{"compound": "Cs3AuO", "space_group": "P63/mmc", "method": "r2SCAN", "magnetic moment [μB/atom]": 0.00}
{"compound": "MoO(OH)₂·H₂O", "space_group": "Pc, no. 7", "method": "r2SCAN+U+rVV10", "density [g/cm³]": 3.80, "energy above competing phases [meV/atom]": 94}
{"compound": "Fe₂VO₅", "space_group": "C2/m, no. 12", "method": "r2SCAN+rVV10", "formation energy [eV/atom]": -2.01}
{"compound": "CdGeN2", "space_group": "I-42d", "method": "r2SCAN", "theoretical least direct gap [eV]": 1.23}
{"compound": "Na2Se2", "space_group": "P63/mmc", "method": "diffusion Monte Carlo on cohesion (with LDA's fixed nodes)", "cohesive energy by diffusion Monte Carlo [eV per atom]": 2.86}
{"compound": "MnGeTe₂", "space_group": "Pmn2₁, no. 31", "method": "r2SCAN+rVV10", "largest atomic moment [μB]": 4.15, "magnetisation [T]": 0.00, "lead of parallel spins over the best other order [meV per magnetic atom]": -396}
{"compound": "Gd2S3-type Sc₂O₃", "method": "r2SCAN", "density [g/cm³]": 4.44, "energy above competing phases [meV/atom]": 151, "cohesive energy [eV/atom]": 7.02, "expt.": "Sc2O3 (Ia-3): density = 3.86 g/cm³ (calculated theoretical (pore-free) density), cohesive energy = 7.03 eV per atom (with the zero-point motion left in, extrapolated to 0 K, from enthalpies of formation and atomisation)"}
{"compound": "Co₃RhN", "space_group": "Pm-3m, no. 221", "method": "r2SCAN", "volume [Å³/atom]": 10.7}
{"compound": "Ra₂LuNbO₆", "space_group": "R-3m, no. 166", "method": "r2SCAN", "formation energy [eV/atom]": -3.30}
{"compound": "LiMgAs", "space_group": "F-43m", "method": "r2SCAN", "shear modulus [GPa]": 41, "Young's modulus [GPa]": 97}
{"compound": "Na3Fe2O5", "space_group": "P1", "method": "r2SCAN", "volume [Å³/atom]": 12.7}
{"compound": "LiBiO₂", "space_group": "P4mm, no. 99", "method": "rev-vdW-DF2", "magnetic moment [μB/atom]": 0.00}